Calculated properties

FeGa (Pm-3m, No. 221) was studied in MACE-MPA-0 (machine-learned potential), where its polycrystalline longitudinal sound velocity equals 4.287 km/s, its transverse wave speed c_T in a polycrystalline solid equals 1.903 km/s and its θ_D from the mean sound velocity equals 275.6 K.

SrTiO3 (P4mm, No. 99) (at 10 GPa) was studied in GW (G0W0@LDA), where its calculated direct band gap equals 3.876 eV. When SrTiO3 (cubic perovskite, Pm-3m) at ambient pressure is measured, the smallest direct gap is 3.77 eV (single crystal, 300 K, spectroscopic ellipsometry).

TiN (Fm-3m, No. 225) (using the ScN cell parameters) was studied in r²SCAN, where its C44 equals 143.8 GPa, its Hill-averaged Poisson ratio equals 0.154, its polycrystalline longitudinal sound velocity equals 7.735 km/s, its transverse wave speed c_T in a polycrystalline solid equals 4.946 km/s and its θ_D from the mean sound velocity equals 717.8 K. Measurements on unstrained TiN (B1, Fm-3m) find a Debye temperature of 636 K (calorimetric, computed per mole of metal atoms only, low-temperature specific heat). Measurements on unstrained TiN (Fm-3m) find a Poisson's ratio of 0.22, a longitudinal speed of sound of 9.4 km/s (Brillouin scattering) and a transverse speed of sound of 5.72 km/s (Brillouin scattering). Measurements on unstrained TiN (cubic, Fm-3m) find a C44 of 170 GPa.

Within PBEsol, Pt2GeSi (Pmn21) is found to have a density of states N(E) averaged over approximately E_F ± 0.2 eV of 0.251 states/eV per atom.

Within PBEsol, CsSnClI2 (Pmmm, No. 47) is found to have an atomic volume of 40.6 Å³ per atom.

ordered Ge0.25Si0.75O2 (Immm, No. 71) was studied in PBE, where its electron effective mass m* equals 0.39 m0.

CuCd3 (Pm-3m, No. 221) was studied in PBE, where its K_0 equals 63 GPa.

B2 CoGa (Pm-3m) was studied in r²SCAN, where its density of states N(E) averaged over approximately E_F ± 0.2 eV equals 0.520 states/eV per atom, its average electron speed at the Fermi level equals 4.292 10⁵ m/s, its degree of spin polarisation around E_F equals 45.35 % and its max. atomic spin moment m_s equals 0.469 μ_B.

Within r²SCAN, zincblende CdTe (F-43m, No. 216) (biaxial ε_∥ = +0.75%, (001) plane) is found to have a D_calc of 5.625 g/cm³, a mean nearest-neighbour distance of 2.844 Å, a distance from tellurium to the closest atom in its first coordination shell of 2.844 Å, a longest Te bond length in the first coordination shell of 2.844 Å and a strain along the (001) plane normal of -1.027 %. Experimentally, unstrained CdTe (sphalerite, F-43m) has a density of 5.8569 g/cm³ (298 K, X-ray density).

Cs2YAsSe (P-6m2, No. 187) (biaxial ε_∥ = -1%, (0001) plane) was studied in PBE0 (remark: doubtful: the step to a band edge, which was taken from another method's bands, may not hold here), where its calculated band gap equals 1.18 eV.

ordered RuGe0.75Sn0.25 (R3, No. 146) was studied in PBEsol (remark: doubtful: the gap is so narrow that the bands may be crossed or inverted), where its calculated direct band gap equals 0.165 eV.

InGaPBi (Pmm2, No. 25) was studied in LDA, where its enthalpy of formation equals -0.04 eV atom⁻¹.

Within PET-OMAD-S (machine-learned potential), AuSn8Sb (C222, No. 21) (biaxial ε_∥ = -0.75%, (001) plane) is found to have an atomic volume of 26.4 Å³ per atom.

Within HSE06@PBE, Ba2HfZrO6 (Fm-3m) (+1% biaxial strain in the (001) plane) is found to have a calculated direct band gap of 5.107 eV.

ordered Ba0.5Sr0.5ZrO3 (P4/mmm, No. 123) was studied in PBEsol, where its D_calc equals 5.815 g/cm³, its mean nearest-neighbour distance equals 2.243 Å, its unit cell dimension a equals 4.158 Å, its c-axis lattice parameter equals 8.315 Å and its mean distance d_avg of the 6 nearest atoms from the Zr site equals 2.079 Å.

rutile HfO2 (P42/mnm, No. 136) was studied in RPBE, where its calculated direct band gap equals 4.188 eV. Experimentally, HfO2 (monoclinic, P21/c) has a smallest direct gap of 5.61 eV (powder, 300 K, diffuse reflectance).

Within EAM (force field), Fe2CoNi2 (R-3m, No. 166) is found to have a modulus of rigidity (Hill average) of 54.40 GPa, a VRH Young's modulus of 145.9 GPa, a C11 of 271.1 GPa, a C12 of 110.0 GPa, a C13 of 78.48 GPa and a C33 of 298.3 GPa.

Within EAM (force field), Pt3Ag (Cmmm, No. 65) (under uniaxial strain of -0.5% in the [001] direction) is found to have a ΔE vs. the undeformed cell of 0.242 meV atom⁻¹ and an applied uniaxial stress (σ > 0 for tension) of -1.036 GPa.

Within EAM (force field), CoCuAl3 (P3m1, No. 156) (biaxial ε_∥ = -1%, (11-20) plane) is found to have a ΔE vs. the undeformed cell of 0.805 meV atom⁻¹ and a mean biaxial stress (tension positive) of -0.823 GPa.

Within PBEsol, YF3 (Fm-3m, No. 225) is found to have an atomic volume of 10.4 Å³ per atom. When YF3 (Pnma) is measured, the volume is 11.96 Å³/atom (diffraction).

Mn2Fe2PtNi5 (P4mm, No. 99) was studied in PBE, where its density of states N(E) averaged over approximately E_F ± 0.2 eV equals 1.015 states/eV per atom, its degree of spin polarisation around E_F equals -41.86 % and its max. atomic spin moment m_s equals 3.344 μ_B.

InAg3 (Fm-3m, No. 225) was studied in PET-MAD-S 1.6 (machine-learned potential), where its C11 equals 72.94 GPa, its C12 equals 75.67 GPa and its C44 equals 52.32 GPa.

ordered Ge1.5Si1.5N4 (C2, No. 5) (biaxial ε_∥ = -1.6%, (001) plane) was studied in PBE+D3(BJ), where its calculated direct band gap equals 3.228 eV.

Within PBEsol, Cu7Ni (Fm-3m, No. 225) is found to have an enthalpy of formation of 0.00 eV atom⁻¹.

A sheet of VCrCl6 (-1% uniaxial strain in its plane, at right angles to a shortest lattice vector) was studied in r²SCAN, where its magnetic moment equals 0.62 Bohr magnetons per atom.

MgMnF4 (Cmmm, No. 65) (under uniaxial strain of +3% in the [010] direction) was studied in HSE06, where its magnetic moment equals 0.83 Bohr magnetons per atom.

Within HSE06, a sheet of CoTe is found to have a calculated band gap of 0.00 eV.

Within PET-OMAD-S (machine-learned potential), ScInGaN3 (P3m1, No. 156) ((10-10) biaxial strain, ε_∥ = -2.4%, ε_⊥ = 0) is found to have a ΔE vs. the undeformed cell of 19.58 meV atom⁻¹ and a mean biaxial stress (tension positive) of -12.64 GPa.

Cs2Co2As2O7 (Cm) was studied in PBE+U, where its unit cell dimension a equals 10.72 Å, its lattice constant b equals 10.26 Å, its c-axis lattice parameter equals 5.640 Å and its conventional-cell β equals 121.5 deg.

Within r²SCAN, Ga2B3N4P (Imm2, No. 44) (using the Al2B3N4P cell parameters) is found to have an electron effective mass m* of 0.42 m0.

W2MoN3 (Amm2, No. 38) ((001) biaxial strain, ε_∥ = +2%, ε_⊥ = 0) was studied in WC, where its calculated band gap equals 0.00 eV.

Within mBJ, Hf2TiO6 (Immm) is found to have a calculated direct band gap of 3.003 eV.